DFT results

According to PBE, AlAgLi2 (F-43m, cubic) has a density of states within about 0.2 eV of the Fermi energy of 0.327 states/eV per atom and an average electron speed at the Fermi level of 9.894 10⁵ m/s.
At the PBEsol level, MnTe (Fm-3m, cubic) (remark: not the ground state; doubtful) shows a density of states within about 0.2 eV of the Fermi energy of 0.746 states/eV per atom and an average electron speed at the Fermi level of 5.246 10⁵ m/s.
At the PBE level, HfZrCu6B (P4mm) shows a density of states within about 0.2 eV of the Fermi energy of 0.787 states/eV per atom.
At the PBEsol level, ordered Ta0.5Nb0.5N (C2/m, monoclinic) (+3% (001) biaxial strain, out-of-plane dimension fixed) shows a density of states within about 0.2 eV of the Fermi energy of 0.200 states/eV per atom, an elastic strain energy of 44.31 meV per atom and a mean in-plane stress σ∥ (positive = tensile) of 21.64 GPa.
According to WC, NbHfC2 (P4/mmm, tetragonal) has a density of states within about 0.2 eV of the Fermi energy of 0.298 states/eV per atom and an average electron speed at the Fermi level of 7.068 10⁵ m/s.
According to revTPSS, Ag3Al (I4/mmm) has a density of states within about 0.2 eV of the Fermi energy of 0.313 states/eV per atom and an average electron speed at the Fermi level of 10.51 10⁵ m/s.
At the WC level, SrPdGa3 (Cmcm) shows a density of states within about 0.2 eV of the Fermi energy of 0.309 states/eV per atom.
At the LDA level, Si2CGe (P3m1, trigonal) shows a density of states within about 0.2 eV of the Fermi energy of 0.191 states/eV per atom.
At the r2SCAN level, B2 AlRh (Pm-3m, cubic) shows a density of states within about 0.2 eV of the Fermi energy of 0.242 states/eV per atom, an average electron speed at the Fermi level of 6.126 10⁵ m/s and a melting temperature of 2671 K. Experiment gives it a melting point of 2333 K (phase-diagram study by thermal analysis).
According to LDA, double perovskite OsCaBa2O6 (under an applied pressure of 3 GPa) has a density of states within about 0.2 eV of the Fermi energy of 0.650 states/eV per atom, a spin polarization ratio near the Fermi energy of 26.04 % and a maximum local spin moment of 0.510 μ_B.
At the PBE level, CuLi4F5 (I4/mmm, tetragonal) shows a density of states within about 0.2 eV of the Fermi energy of 0.072 states/eV per atom.
At the revPBE level, Pd2BaP2 (P4/mmm, tetragonal) shows a density of states within about 0.2 eV of the Fermi energy of 0.275 states/eV per atom.
At the rSCAN level, PtSi (P213, cubic) shows a density of states within about 0.2 eV of the Fermi energy of 0.209 states/eV per atom.
According to PBE, WVSi4 (Cmmm, orthorhombic) has a density of states within about 0.2 eV of the Fermi energy of 0.325 states/eV per atom.
According to PBEsol, rock-salt TaC (Fm-3m, cubic) (uniaxial strain ε = -1% along [111]) has a density of states within about 0.2 eV of the Fermi energy of 0.309 states/eV per atom, an average electron speed at the Fermi level of 9.623 10⁵ m/s, an elastic strain energy of 1.489 meV per atom and a σ_uniaxial (tensile > 0) of -4.339 GPa.
At the PBEsol level, SnFe2PbO6 (P4/mmm, tetragonal) shows a density of states within about 0.2 eV of the Fermi energy of 0.432 states/eV per atom, a spin polarization ratio near the Fermi energy of -4.47 % and a maximum local spin moment of 2.671 μ_B.